Calculated properties

With DFT-r2SCAN, we obtain for O6 Pb2 Ti1 Zr1 (I4mm, no. 107) a computed minimum direct band gap of 3.06 eV. With DFT-HSE06, we obtain for Li2 Sn1 Te4 Zn1 (I-42m, no. 121) a computed minimum direct band gap of 1.39 eV. With DFT-HSE06, we obtain for half-Heusler TiPtGe a computed minimum direct band gap of 2.55 eV and a computed band gap with SOC of 1.52 eV. Calculations on Be1 Ge1 N2 (Pna2_1, no. 33) with DFT-HSE06 yield a computed minimum direct band gap of 5.03 eV and a computed band gap with SOC of 5.03 eV. In the lab, Be1 Ge1 N2 (Pmc21) shows a band gap of 4.9 eV (powder, diffuse reflectance). With DFT-HSE06, we obtain for As2 Ba1 Mg1 Sr1 (Cmc2_1, no. 36) a computed minimum direct band gap of 1.71 eV. With DFT-HSE06, we obtain for X2-Sc2SiO5 a computed minimum direct band gap of 6.43 eV. With DFT-HSE06, we obtain for Ba1 Cu1 Dy1 Te3 (Cmcm, no. 63) (remark: 4f levels left out) a computed minimum direct band gap of 1.49 eV. With DFT-HSE06, we obtain for Cu1 Na1 S2 (Pnnm, no. 58) a computed minimum direct band gap of 1.89 eV. Calculations on Al2 Mg1 N4 Si1 (Pmn2_1, no. 31) with DFT-HSE06 yield a computed minimum direct band gap of 5.82 eV. Calculations on Na1 Nb1 S6 (Cc, no. 9) with DFT-HSE06 yield a computed minimum direct band gap of 2.58 eV. With DFT-HSE06, we obtain for Ba1 Li1 N1 (Pnma, no. 62) a computed minimum direct band gap of 1.31 eV and a computed band gap with SOC of 1.31 eV. Calculations on Ce1 Cl6 Cs2 (Fm-3m, no. 225) with DFT-HSE06 yield a computed minimum direct band gap of 3.36 eV. With DFT-HSE06, we obtain for BaLa3MgAlO8 (Pmc21) a computed minimum direct band gap of 4.52 eV, a computed band gap with SOC of 4.42 eV, a volumetric mass density of 6.40 g/cm³ and a formation energy ΔE_cp relative to the most competing phases of 47 meV atom⁻¹. Calculations on Au1 Ga1 O2 (R-3m, no. 166) with DFT-HSE06 yield a computed minimum direct band gap of 2.98 eV. Calculations on Fe1 Nb1 Te3 (P2_1/m, no. 11) with DFT-HSE06 yield a computed minimum direct band gap of 0.46 eV. Calculations on B2 O6 Sr3 (R-3c, no. 167) with DFT-HSE06 yield a computed minimum direct band gap of 6.32 eV and a computed band gap with SOC of 6.29 eV. With DFT-HSE06, we obtain for NaLa(CO3)2 (Pmc21) a computed minimum direct band gap of 5.74 eV. With DFT-HSE06, we obtain for Li1 Mo1 S2 (P-1, no. 2) a computed minimum direct band gap of 1.64 eV. With DFT-HSE06, we obtain for ordered Sn0.5Ge0.5O2 (P-42_1m, no. 113) a computed minimum direct band gap of 2.99 eV. Calculations on Li2C6H4O8S2·4H2O (P-1) with DFT-HSE06 yield a computed minimum direct band gap of 4.37 eV. With DFT-HSE06, we obtain for Ge1 Os1 (P2_13, no. 198) a computed minimum direct band gap of 0.99 eV. With DFT-HSE06, we obtain for K1 Mn1 O6 W1 Y1 (P2_1, no. 4) a computed minimum direct band gap of 3.48 eV. With DFT-HSE06, we obtain for O6 Sn1 Ti2 (P2_1/c, no. 14) a computed minimum direct band gap of 3.34 eV. Calculations on GdB3O6 (C2/c) with DFT-HSE06 yield a computed minimum direct band gap of 7.53 eV.